Simulation summary

SnSi5N8 (Pm) | DFT-PBEsol | theoretical smallest direct gap: 3.104 eV
Ga3AlSe3S (P3m1, No. 156), biaxially strained by +1.5% in the (0001) plane | HSE06+D3 | cell length a: 3.764 Å | lattice parameter c: 32.35 Å | ρ_calc: 4.226 g/cc | average nearest-neighbor distance ⟨dNN⟩: 2.436 Å | minimum first-shell distance around Ga: 2.383 Å | maximum distance from Ga to its first-shell neighbors: 2.502 Å
cesium hexafluorobromate(V) (CsBrF6) (R-3m, No. 166) | GLLB-SC (remark: doubtful) | electron effective mass m*: 3.74 m_0
rock-salt YN (Fm-3m) | DFT (LDA) | cell volume per atom: 14.0 Å³/atom; vs measured: volume 14.65 Å³/atom (diffraction)
Cs2SiH6 (Fm-3m, No. 225), -2% uniaxial deformation along [001] | DFT-r2SCAN (remark: doubtful) | hole effective mass (harmonic mean over directions): 1.946 m_0
C14H10B2Cl4O4 (P-1, No. 2) | HSE06+D3(BJ) | theoretical E_gap: 3.78 eV
NaNCO (R3m, No. 160), 4 GPa | DFT-PBEsol | εs: 3.8
Mn3AlB4 (Pmmm, No. 47), biaxially strained by -2% in the (001) plane | DFT-PBEsol | energy difference ΔE with respect to the unstrained lattice: 12.14 meV/atom | avg. in-plane stress (+ = tension): -11.88 GPa